{"compound": "Hg4Zn2S3Se3", "space_group": "P3m1", "system": "-1.5% biaxial strain in the (0001) plane", "method": "DFT (r2SCAN)", "remark": "without LO-TO splitting", "highest zone-center phonon frequency [cm⁻¹]": 322}
{"compound": "Mg3MoP4", "space_group": "Pmn21", "method": "DFT-PBEsol", "remark": "without LO-TO splitting", "highest zone-center phonon frequency [cm⁻¹]": 423}
{"compound": "ZnSe", "space_group": "R3m", "experiment": "ZnSe (zinc blende, F-43m): highest zone-centre phonon = 205 cm⁻¹ (powder, 300 K, Raman scattering)", "method": "DFT-PBEsol", "remark": "without LO-TO splitting", "highest zone-center phonon frequency [cm⁻¹]": 239}
{"compound": "In5NP4", "space_group": "R3m", "system": "ε_[0001] = +1.5%, uniaxial", "method": "DFT-PBEsol", "remark": "without LO-TO splitting", "highest zone-center phonon frequency [cm⁻¹]": 484}
{"compound": "Ba2Ag2SeTeBr2", "space_group": "P4mm", "method": "HISS+SOC", "remark": "without LO-TO splitting", "highest zone-center phonon frequency [cm⁻¹]": 156}
{"compound": "Cd3Hg2S5", "space_group": "R3m", "method": "DFT (r2SCAN)", "remark": "without LO-TO splitting", "highest zone-center phonon frequency [cm⁻¹]": 293}
{"compound": "Y2O2S", "space_group": "C2/c", "method": "DFT (r2SCAN)", "remark": "without LO-TO splitting", "highest zone-center phonon frequency [cm⁻¹]": 577}
{"compound": "KNa2PO3S", "space_group": "Cm", "system": "-1.5% isotropic strain within the (001) plane", "method": "DFT (r2SCAN)", "remark": "without LO-TO splitting", "highest zone-center phonon frequency [cm⁻¹]": 1058}
{"compound": "CdHgSTe", "space_group": "Pmm2", "method": "Stillinger-Weber (force field)", "remark": "without LO-TO splitting", "highest zone-center phonon frequency [cm⁻¹]": 367}
{"compound": "ordered BaS0.5Se0.5", "space_group": "R-3m", "method": "PET-OMAD-S (machine-learned potential)", "remark": "without LO-TO splitting", "highest zone-center phonon frequency [cm⁻¹]": 182}
{"compound": "TiAgAl", "space_group": "Immm", "method": "DFT-PBEsol", "remark": "without LO-TO splitting", "highest zone-center phonon frequency [cm⁻¹]": 348}
{"compound": "Ni6AlSi", "space_group": "P4/mmm", "method": "DFT (r2SCAN)", "remark": "without LO-TO splitting", "highest zone-center phonon frequency [cm⁻¹]": 346}